We ran PBEsol on Zn5NiO6 (C2/m) (+1.5% shear strain between [100] and [010]) (remark: without LO-TO splitting) and found that its top zone-centre optical mode is 500 cm-1.
We ran PBEsol on B3 BeSe (under biaxial strain of +1.2% in the (111) plane) (remark: without LO-TO splitting) and found that its top zone-centre optical mode is 508 cm-1. In the lab, BeSe (F-43m) shows a highest zone-centre phonon of 501 cm⁻¹ (film, Raman scattering).
When Pt9Al2Sn (P-3m1) is calculated with PET-OMat-S (machine-learned potential) (remark: without LO-TO splitting), the top zone-centre optical mode is 224 cm-1.
When MoW3 (Immm) (+2% biaxial strain in the (010) plane, other dimensions held) is calculated with HSE06 (remark: without LO-TO splitting), the top zone-centre optical mode is 250 cm-1.
When ordered ZnS0.5Se0.25Te0.25 (P3m1) is calculated with r2SCAN (remark: without LO-TO splitting), the top zone-centre optical mode is 331 cm-1.
We ran PBEsol on AuAl (Pm-3m) (with the lattice vectors of PdAl) (remark: without LO-TO splitting) and found that its top zone-centre optical mode is 246 cm-1.
We ran r²SCAN+D3(BJ)-ATM on CdZrO3 (Pnma) (with the lattice vectors of CaZrO3) (remark: without LO-TO splitting) and found that its top zone-centre optical mode is 741 cm-1.
We ran MACE-MPA-0 (machine-learned potential) on TaRhNiAu (I-4m2) (remark: without LO-TO splitting) and found that its top zone-centre optical mode is 195 cm-1.
We ran PBEsol+U on TbSBr (P4/nmm) (remark: without LO-TO splitting) and found that its top zone-centre optical mode is 286 cm-1.
When MgCrO2 (P4/mmm) is calculated with PBEsol (remark: not the ground state; without LO-TO splitting), the top zone-centre optical mode is 447 cm-1.
We ran PBEsol on Y6In2GaP3 (C2/m) (under biaxial strain of -0.5% in the (010) plane) (remark: without LO-TO splitting) and found that its top zone-centre optical mode is 321 cm-1.
We ran PET-OMAD-S (machine-learned potential) on SrZnAsF (P4/nmm) (with the lattice vectors of BaZnAsF) (remark: without LO-TO splitting) and found that its top zone-centre optical mode is 246 cm-1.
We ran HSE06 on ordered In0.4Al0.6P (I-4m2) (1 GPa) (remark: without LO-TO splitting) and found that its top zone-centre optical mode is 461 cm-1.
When Ru4RhAg (P-6m2) is calculated with PBEsol (remark: without LO-TO splitting), the top zone-centre optical mode is 279 cm-1.
We ran r²SCAN+D3(BJ) on Hg3As2I2 (C2/m) (2 GPa) (remark: without LO-TO splitting) and found that its top zone-centre optical mode is 231 cm-1.
We ran PET-OMat-S (machine-learned potential) on NbMoAs2 (Imm2) (remark: without LO-TO splitting) and found that its top zone-centre optical mode is 273 cm-1.
When AlN (F-43m) is calculated with PBEsol (remark: without LO-TO splitting), the top zone-centre optical mode is 652 cm-1. Measurements on AlN (F-43m) find a highest zone-centre phonon of 646 cm⁻¹ (film, infrared spectroscopic ellipsometry).
When Bi2O2Te (I4/mmm) (+1% [001] uniaxial strain) is calculated with HSE06 (remark: without LO-TO splitting), the top zone-centre optical mode is 400 cm-1.
We ran HSE06 on BaMgCu2 (R3m) (remark: without LO-TO splitting) and found that its top zone-centre optical mode is 223 cm-1.
We ran PET-OMat-S (machine-learned potential) on hcp Ag (P63/mmc) (+4.5% shear strain between [0001] and [11-20]) (remark: without LO-TO splitting) and found that its top zone-centre optical mode is 161 cm-1.
We ran r2SCAN on YZnGa (P63mc) (at 4 GPa) (remark: without LO-TO splitting) and found that its top zone-centre optical mode is 231 cm-1.
We ran r2SCAN on Ga5P4As (R3m) (remark: without LO-TO splitting) and found that its top zone-centre optical mode is 386 cm-1.
We ran HSE06 on Cu2SnS3 (Imm2) (6 GPa) (remark: without LO-TO splitting) and found that its top zone-centre optical mode is 401 cm-1.
We ran r2SCAN on SrMgCu2Hg2 (P-3m1) (remark: without LO-TO splitting) and found that its top zone-centre optical mode is 202 cm-1.